Computed values

compound; space group; case; theory; remark; maximum zone-center phonon frequency (no LO-TO splitting) [cm^-1]; experiment
Bi1 Cu1 Se3 Sr1; P21/m; -; PET-OMAD-S+D3(BJ) (machine-learned potential); without LO-TO splitting; 189; -
1T-TiTe2; P-3m1; +1.5% shear strain between [1-100] and [11-20]; HSE06+D3(BJ); without LO-TO splitting; 314; -
Mg2 Sb2 Yb1; P-3m1; -; MACE-MPA-0 (machine-learned potential); without LO-TO splitting; 237; -
P1 V1 Zr1; I4/mmm; -; SevenNet-l3i5 (machine-learned potential); without LO-TO splitting; 403; -
Ge1 Sb2 Se2 Te2; R-3m; -; HSE; without LO-TO splitting; 186; -
Co3 Si1; Pm-3m; (111) plane strained biaxially by -0.75%; HSE; without LO-TO splitting; 324; -
Cl1 Hf1 S2 Tl1; P21/m; -; r²SCAN; without LO-TO splitting; 335; -
Al2 O5 Zr1; Cmcm; (001) plane strained biaxially by +1%; r²SCAN; without LO-TO splitting; 849; -
Cs1 K1 S1; P4/nmm; -; GGA-PBEsol; without LO-TO splitting; 188; -
orthorhombic SiS2; Ibam; -; r2SCAN+D3(BJ); without LO-TO splitting; 626; highest zone-centre phonon 630 cm⁻¹ (bulk chain structure of edge-sharing tetrahedra, Raman)
lead diselenide (PbSe2); I4/mcm; +0.75% axial strain in the [100] direction; PET-OMAD-S (machine-learned potential); without LO-TO splitting; 251; -
Ga4AlAs3N2; C2; at 12 GPa; HISS; without LO-TO splitting; 695; -
fluorite-type nickel disilicide; -; sheared by +2.25% between the [110] and [001] axes; GFN1-xTB (tight binding); without LO-TO splitting; 199; -
tungsten trioxide (WO3); Pm-3m; (111) plane strained biaxially by +3.6%; HSE; without LO-TO splitting; 568; -
BaRuSb; P4/nmm; -; r²SCAN; without LO-TO splitting; 211; -
Ca1 Ni2 Si1; Pmmn; -; HSE; without LO-TO splitting; 396; -